DFT results

compound  space group  system  experiment  functional  remark  result
trigonal GaAl2BAs4  P3m1  -  -  DFT-PBE  -  formation energy -0.17 eV per atom
tetragonal LaYAl2O6  P4/mmm  -  -  HSE06@PBE  -  calculated smallest direct gap 5.319 eV
Ba4MnO5  I4/m  -  -  PBE+U  -  lattice constant a 8.433 Å; lattice constant c 5.475 Å
TiSTe  -  freestanding sheet, +1% uniaxial strain along a shortest lattice vector  -  BLYP  doubtful  ionization potential 4.70 eV
trigonal Lu2YSc3O9  P3m1  -1.5% biaxial strain in the (0001) plane  -  DFT-PBEsol  -  mean electron effective mass 1.30 electron masses
Sr2HfSnO6  I4/m  -  -  SevenNet-l3i5 (machine-learned potential)  -  lowest optical phonon at the zone centre (negative if imaginary) -85.43 cm⁻¹
rhombohedral dichromium tritelluride (Cr2Te3)  R-3  -  Cr2Te3 (P-31c): net moment = 0.8 μB/atom (from magnetisation measurements)  r2SCAN+rVV10  -  net magnetic moment 0.03 μB per atom
orthorhombic LiBVO4  Pnma  -  -  DFT-r2SCAN  -  net magnetic moment 0.14 μB per atom
rhombohedral ordered Ga0.5Al0.5As0.5Sb0.5  R3m  -  -  DFT (LDA)  -  volume 25.1 Å³ per atom
Ge2Si  I-4m2  -  -  MACE-MPA-0 (machine-learned potential)  -  volume 22.2 Å³ per atom
orthorhombic HgInNiO4  Imma  -  -  PBE+U  -  net magnetic moment 0.14 μB per atom
tetragonal MnFeCo6  P4/mmm  -  -  MEAM (force field)  -  shear modulus (Hill average) 77.49 GPa; Young's modulus (Hill average) 205.9 GPa; elastic constant C11 267.5 GPa; elastic constant C12 170.3 GPa; elastic constant C13 164.9 GPa; elastic constant C33 266.6 GPa
B2 YRh  -  -  -  DFT-r2SCAN  doubtful  density of states within about 0.2 eV of the Fermi level 0.494 states/eV per atom; mean Fermi velocity 5.260 10⁵ m/s
Bi2Sb4Te9  -  freestanding sheet, +1% biaxial strain in its plane  -  HSE06@PBE  -  ionization potential 5.38 eV
trigonal InGa5N6  P3m1  -  -  MACE-MPA-0 (machine-learned potential)  -  volume 12.3 Å³ per atom
ZnCl2  R-3m  -  ZnCl2 (P21/c): volume = 25.10 Å³/atom (diffraction)  DFT (LDA)  -  volume 19.5 Å³ per atom
CdZn2SSe2  Cm  -1% uniaxial strain along [100]  -  DFT-PBEsol  -  calculated band gap 1.16 eV
Hf2ZrSi3O12  P1  -  -  SevenNet-l3i5+D3(BJ) (machine-learned potential)  -  bulk modulus 38 GPa
rhombohedral Au3TaSe3S  R3m  -  -  revPBE  -  mean electron effective mass 0.19 electron masses
trigonal WVSeTe3  P3m1  -  -  DFT-PBE  -  net magnetic moment 0.15 μB per atom
tetragonal Hf3GeO8  P4/mmm  -  -  DFT-r2SCAN  -  volume 10.4 Å³ per atom
BaCaTi2O6  Imm2  +2% biaxial strain in the (100) plane  -  DFT-PBE  -  mean electron effective mass 0.94 electron masses
rock-salt aluminum monophosphide  Fm-3m  -  -  RPBE  doubtful: it includes the strain energy of another functional's geometry  energy relative to the wurtzite structure 315.8 meV/atom
orthorhombic manganomanganic oxide (Mn3O4)  Fdd2  -0.8% uniaxial strain along [001]  unstrained Mn3O4 (body-centred tetragonal, I41/amd): saturation moment per atom = 0.264 μB  DFT-PBEsol  -  net magnetic moment 0.00 μB per atom
spinel LiTi2O4  Fd-3m  +1.5% biaxial strain in the (001) plane, other dimensions held  -  AM05  -  calculated band gap 0.00 eV
orthorhombic LaPdGa2  Cmmm  -1% uniaxial strain along [001]  -  DFT-PBE  -  density of states within about 0.2 eV of the Fermi level 0.635 states/eV per atom; energy relative to the unstrained cell 0.827 meV/atom; uniaxial stress, positive in tension -0.952 GPa
GeSc2S4  -  sheet  -  DFT-r2SCAN  doubtful  electron affinity 5.94 eV
layered alpha-lithium aluminium oxide  -  +1% biaxial strain in the (0001) plane, other dimensions held  -  DFT-PBEsol  -  energy relative to the unstrained cell 2.170 meV/atom; mean in-plane stress, positive in tension 4.809 GPa
tetragonal manganous oxide (MnO)  I-4m2  +1.5% biaxial strain in the (001) plane, other dimensions held  -  DFT (LDA)  doubtful: the average over energy may be far from the value at the Fermi level itself, and can even change the other way  density of states within about 0.4 eV of the Fermi level 0.090 states/eV per atom
rhombohedral gallium sesquioxide (Ga2O3)  R-3c  on the lattice of Sc2O3  unstrained Ga2O3 (monoclinic beta, C2/m): highest zone-centre phonon = 766.9 cm⁻¹ (single crystal, 293 K, polarized micro-Raman)  DFT-PBE  without LO-TO splitting  highest zone-center phonon frequency 487 cm⁻¹
orthorhombic CrCTe  Pmn21  -2% biaxial strain in the (010) plane  -  DFT (LDA)  -  net magnetic moment 0.74 μB per atom
trigonal In5ScN6  P31m  -  -  DFT-r2SCAN  -  density 6.324 g/cm³; mean distance to the nearest neighbour 2.136 Å; lattice constant a 6.131 Å; lattice constant c 5.671 Å; mean distance from the Sc site to its 4 nearest neighbours 2.102 Å